Computed values

Ta3NbO10 (space group Cm), at 8 GPa by evGW0@r2SCAN (remark: doubtful: the cell's symmetry or starting geometry may have kept it from a lower structure) -> theoretical smallest direct gap 4.339 eV
C15H10O2 (space group P-1) by HSE06+D3(BJ) -> theoretical smallest direct gap 2.532 eV
monoclinic InTaO4, under biaxial strain of +1% in the (010) plane by HSE06 hybrid DFT -> theoretical smallest direct gap 5.328 eV, median energy of the optical transitions 9.562 eV
Li2V2Se3S (space group P3m1), on the lattice of Li2Nb2Se3S by TASK (remark: doubtful: the gap is so narrow that the bands may be crossed or inverted) -> theoretical smallest direct gap 0.288 eV
Ba3ZnAs2O (space group P4/mmm), P = 2 GPa by PBE0 -> theoretical smallest direct gap 1.742 eV, median energy of the optical transitions 5.757 eV
BaTiSe3 (barium titanium selenide) (space group P3m1), +1.5% [0001]/[11-20] shear strain by GW (G₀W₀@PBEsol) -> theoretical smallest direct gap 1.363 eV; vs measured: unstrained BaTiSe3 (P31c): band gap = 0.2 eV (lowest absorption edge in polarised infrared transmission)
ScGeSbSe4 (space group R3m), +1.6% biaxial (0001) strain at constant perpendicular cell length by optB86b-vdW -> theoretical smallest direct gap 0.230 eV
C10H6P4O4 (space group Fmmm) by HISS -> theoretical smallest direct gap 0.712 eV, hole mass (harmonic mean over directions) 0.240 m_e
NaAlSiTe4 (space group I-4) by DSH -> theoretical smallest direct gap 3.025 eV
Al2SnTe (space group I-42d), on the lattice of Al2SnSe by DD-r2SCANH -> theoretical smallest direct gap 1.610 eV
C28H32ZnO9 (space group C2), on the lattice of C28H32CdO9 by GW (G₀W₀@r2SCAN) -> theoretical smallest direct gap 5.088 eV
ScInS2 (scandium indium sulfide) (space group R-3m) by SCAN+rVV10 -> theoretical smallest direct gap 1.554 eV
Ca3WO6 (space group Fm-3m), at 3 GPa by PBE0@PBE -> theoretical smallest direct gap 5.364 eV
BaCaMg4As4 (barium calcium magnesium arsenide) (space group Cmmm) by DFT-LDA -> theoretical smallest direct gap 0.685 eV
Hg3MgS4 (space group Amm2) by HSE06 hybrid DFT -> theoretical smallest direct gap 1.161 eV
K2LaSbTe3S (space group Pm) by evGW@r2SCAN -> theoretical smallest direct gap 2.724 eV
S8O (space group Pca21) by HSE06+D3(BJ) -> theoretical smallest direct gap 3.395 eV
Mg2CdI6 (magnesium cadmium iodide) (space group C2/m) by DFT-LDA -> theoretical smallest direct gap 2.526 eV
AlI2Br (space group C2/m) by TPSSh -> theoretical smallest direct gap 4.360 eV
SnAlF5 (tin aluminum fluoride) (space group Immm) by TM -> theoretical smallest direct gap 4.106 eV
Li14P2N6O3 (space group P-3), -1.2% biaxial strain in the (0001) plane by HSE06@PBE -> theoretical smallest direct gap 5.322 eV
CdHgSe2 (cadmium mercury selenide) (space group R3m) by HSE06 hybrid DFT -> theoretical smallest direct gap 0.513 eV
Na2CO3 (space group P63/mmc) by M06-SX -> theoretical smallest direct gap 5.312 eV
2H-MoTe2 (space group P63/mmc), +4.5% shear strain between [11-20] and [0001] by LDA (VWN) -> theoretical smallest direct gap 0.996 eV; vs measured: unstrained MoTe2 (P63/mmc): smallest direct gap = 1.03 eV (room-temperature photoluminescence)